Simulation summary

compound; symmetry; system; method; remark; result; lab value
tetragonal ordered AlSb0.5As0.5; #99; 2D sheet, thickness of 4 layers; PBE+D3(BJ); -; electronic DOS in a window of about ±0.2 eV centered on the Fermi energy 0.096 states/eV per atom; -
hexagonal MgIn5; #189; (10-10) surface, 15.1 Å thick layer; PBE; doubtful: the k-mesh, or the interpolation on it, may be too coarse; electronic DOS in a window of about ±0.2 eV centered on the Fermi energy 0.443 states/eV per atom; -
corundum vanadium sesquioxide; #167; (0001) surface, 7.1 Å thick layer; RPBE; -; "electronic DOS in a window of about ±0.2 eV centered on the Fermi energy 0.531 states/eV per atom; spin polarization ratio near the Fermi energy 85.23 %; maximum site-projected spin moment 1.797 μ_B"; -
rutile-type ruthenium dioxide; -; -; PBEsol; -; electronic DOS in a window of about ±0.2 eV centered on the Fermi energy 0.590 states/eV per atom; -
awaruite (Ni3Fe); -; -; PBEsol; -; "electronic DOS in a window of about ±0.2 eV centered on the Fermi energy 0.724 states/eV per atom; average electron speed at the Fermi level 3.356 10⁵ m/s; spin polarization ratio near the Fermi energy -59.13 %; maximum site-projected spin moment 2.928 μ_B"; ordered moment = 2.75 μB (for Fe, neutron diffraction)
hexagonal niobium dioxide; #194; 2D sheet, thickness of 2 layers; PBE+D3(BJ); -; electronic DOS in a window of about ±0.2 eV centered on the Fermi energy 0.776 states/eV per atom; -
tetragonal TiTaRu2; #123; -; PBE; -; "electronic DOS in a window of about ±0.2 eV centered on the Fermi energy 0.760 states/eV per atom; average electron speed at the Fermi level 3.497 10⁵ m/s"; -
monoclinic ordered Ga0.5Al0.5; #12; (100) surface, 4.7 Å thick layer; PBEsol; doubtful; electronic DOS in a window of about ±0.2 eV centered on the Fermi energy 0.492 states/eV per atom; -